Compound, Space group, Case, Functional, Result, lab value
TiSnSe4, P-3m1, +0.5% biaxial strain in the (0001) plane, PBE+D3(BJ), unit-cell parameter a 3.698 Å; c-axis length 11.77 Å; mass density 5.746 g/cm3; mean NN distance 2.640 Å; shortest Sn–neighbor distance in the first coordination shell 2.690 Å; first-shell Sn bond distance (max.) 2.690 Å, -
rhombohedral Ta2NbW2C5, "R-3m, rhombohedral", at p = 7.5 GPa, DFT-PBEsol, unit-cell parameter a 3.091 Å; c-axis length 37.91 Å; mass density 14.02 g/cm3; mean NN distance 2.174 Å; shortest Nb–neighbor distance in the first coordination shell 2.211 Å; first-shell Nb bond distance (max.) 2.211 Å, -
WMoS4, -, "isolated sheet, uniaxial strain εxx = +2%, x ∥ shortest lattice vector", DFT-PBEsol, unit-cell parameter a 3.207 Å; unit-cell parameter b 5.421 Å; mean NN distance 2.389 Å; thickness d from the bottommost to the topmost atom 3.109 Å; shortest Mo–neighbor distance in the first coordination shell 2.392 Å; first-shell Mo bond distance (max.) 2.404 Å, -
HP3-SiS2, -, -, DFT-PBEsol, unit-cell parameter a 5.502 Å; c-axis length 8.605 Å; mass density 2.351 g/cm3; mean NN distance 2.141 Å; shortest Si–neighbor distance in the first coordination shell 2.141 Å; first-shell Si bond distance (max.) 2.141 Å, "a = 5.42, c = 8.718 Å (X-ray diffraction); SiS2 (orthorhombic, Ibam): density = 2.04 g/cm³"
tetragonal Ba2MnReSb4, "I-4m2, tetragonal", under uniaxial strain of -0.75% in the [110] direction, DFT-PBE, unit-cell parameter a 4.322 Å; c-axis length 25.07 Å; mass density 7.110 g/cm3; mean NN distance 2.991 Å; shortest Re–neighbor distance in the first coordination shell 2.690 Å; first-shell Re bond distance (max.) 2.690 Å, -
orthorhombic CdZn3O4, "Amm2, orthorhombic", -, DFT-PBE, unit-cell parameter a 3.347 Å; unit-cell parameter b 6.748 Å; c-axis length 9.554 Å; mass density 5.734 g/cm3; mean NN distance 2.026 Å; shortest Zn–neighbor distance in the first coordination shell 1.974 Å, -
trigonal AgAuCuSn, "P3m1, trigonal", -, DFT-PBEsol, unit-cell parameter a 3.025 Å; c-axis length 8.830 Å; mass density 11.56 g/cm3; mean NN distance 2.728 Å, -
Sr2ZrMnO6, Fm-3m, -, PBE+U, unit-cell parameter a 7.997 Å, "a = 7.84 Å (polycrystal, X-ray diffraction)"